{"formula": "CrTaN2", "sg": "#123", "case": "without spin polarization", "xc": "TPSS", "remark": "doubtful: it includes the strain energy of another functional's geometry", "energy relative to the ferromagnetic start [meV per Cr atom]": 554.6}
{"formula": "SiO2 (silicon dioxide)", "sg": "#141", "xc": "PBEsol", "volume [Å³/atom]": 8.7, "lab value": "SiO2 (P3121): volume 12.58 Å³/atom (diffraction)"}
{"formula": "ZrTiS4", "sg": "#119", "xc": "PBEsol", "density [g/cm³]": 3.507, "mean distance to the nearest neighbour [Å]": 2.425, "lattice constant a [Å]": 4.932, "lattice constant c [Å]": 10.41, "mean distance from the S site to its 3 nearest neighbours [Å]": 2.465}
{"formula": "Hf3ZrS8", "sg": "#12", "xc": "GLLB-SC", "remark": "doubtful", "mean electron effective mass [m_e]": 0.63}
{"formula": "Ba2AlNbO6 (barium aluminum niobate)", "sg": "#123", "xc": "MACE-MPA-0 (machine-learned potential)", "shear modulus (Hill average) [GPa]": 92.08, "Young's modulus (Hill average) [GPa]": 227.7, "elastic constant C11 [GPa]": 272.4, "elastic constant C12 [GPa]": 93.01, "elastic constant C13 [GPa]": 96.51, "elastic constant C33 [GPa]": 193.7}
{"formula": "CsK3Se6", "sg": "#8", "xc": "PET-MAD-S 1.6 (machine-learned potential)", "shear modulus (Hill average) [GPa]": 9.11, "Young's modulus (Hill average) [GPa]": 22.87, "Poisson's ratio (Hill average)": 0.255, "longitudinal speed of sound in a polycrystal [km/s]": 2.763, "transverse speed of sound in a polycrystal [km/s]": 1.584, "elastic Debye temperature [K]": 163.2}
{"formula": "Ga4Al2P5Sb", "sg": "Pm", "xc": "PBEsol", "bulk modulus [GPa]": 77}
{"formula": "dhcp aluminium", "case": "(0001) plane strained biaxially by +3%", "xc": "revPBE", "calculated band gap [eV]": 0.00, "lab value": "unstrained Al (phase not stated): band gap 0 eV (a metal, no gap)"}
{"formula": "ZnCdSn4O6", "sg": "#8", "case": "(010) plane strained biaxially by +1.5%", "xc": "PBE", "calculated band gap [eV]": 0.97}
{"formula": "GaN (gallium(III) nitride)", "case": "(0001) plane strained biaxially by +2%", "xc": "Tersoff (force field)", "energy relative to the unstrained cell [meV/atom]": 11.64, "mean in-plane stress, positive in tension [GPa]": 8.012}
{"formula": "YScN2", "sg": "#123", "case": "-0.8% uniaxial deformation along [110]", "xc": "PET-MAD-S 1.6 (machine-learned potential)", "volume [Å³/atom]": 13.1}
{"formula": "Ag2Mn3VO8", "sg": "#159", "xc": "r²SCAN", "largest spin moment on one atom [μB]": 3.750}
{"formula": "Fe4Co3Pt", "sg": "#229", "xc": "PBEsol", "formation energy [eV/atom]": 0.02}
{"formula": "Al2AsP", "sg": "#156", "case": "P3m1 configuration, 33% heteroatomic pairs", "xc": "PBEsol0", "calculated band gap [eV]": 2.59}
{"formula": "Au2AgIn", "sg": "#187", "xc": "WC", "density of states within about 0.2 eV of the Fermi level [states/eV per atom]": 0.286, "mean Fermi velocity [10⁵ m/s]": 10.38}
{"formula": "SrCaW2Se6", "sg": "#123", "xc": "PET-OMAD-S (machine-learned potential)", "volume [Å³/atom]": 24.1}
{"formula": "rock salt zirconium monocarbide", "xc": "PBEsol", "density [g/cm³]": 6.737, "mean distance to the nearest neighbour [Å]": 2.334, "lattice constant a [Å]": 4.669, "mean distance from the Zr site to its 6 nearest neighbours [Å]": 2.334, "lab value": "density 6.7 g/cm³ (ceramic, bulk density), a = 4.686 Å (NaCl type (B1))"}
{"formula": "BaTiO3", "sg": "Amm2", "xc": "GLLB-SC", "remark": "doubtful", "hole mass (harmonic mean over directions) [m_e]": 1.356}
{"formula": "KNaH2S2", "sg": "#6", "xc": "HSE06@PBE", "calculated smallest direct gap [eV]": 3.886}
{"formula": "Ti4V3MoN4", "sg": "Pmm2", "case": "+1.5% biaxial strain in the (010) plane", "xc": "PBEsol", "density of states within about 0.4 eV of the Fermi level [states/eV per atom]": 0.722, "energy relative to the unstrained cell [meV/atom]": 7.695, "mean in-plane stress, positive in tension [GPa]": 6.783}
{"formula": "Hf2ZrTiS8", "sg": "#10", "xc": "PBE+D3(BJ)", "lattice constant a [Å]": 6.155, "lattice constant b [Å]": 3.556, "lattice constant c [Å]": 11.38, "density [g/cm³]": 5.020, "mean distance to the nearest neighbour [Å]": 2.494, "β of the conventional cell [°]": 90.05}
{"formula": "In2SeS", "sg": "P-3m1", "case": "-0.5% biaxial strain in the (0001) plane", "xc": "HSE06@PBE", "calculated band gap [eV]": 1.36}
{"formula": "Mo3WS8", "sg": "#44", "case": "-0.75% uniaxial deformation along [001]", "xc": "PBE+D3(BJ)", "hole mass (harmonic mean over directions) [m_e]": 0.710, "energy relative to the unstrained cell [meV/atom]": 0.763, "uniaxial stress, positive in tension [GPa]": -1.709}
{"formula": "Ba2ZrTiO6", "sg": "P4/mmm", "case": "+0.8% uniaxial strain along [001]", "xc": "PBE", "volume [Å³/atom]": 14.1}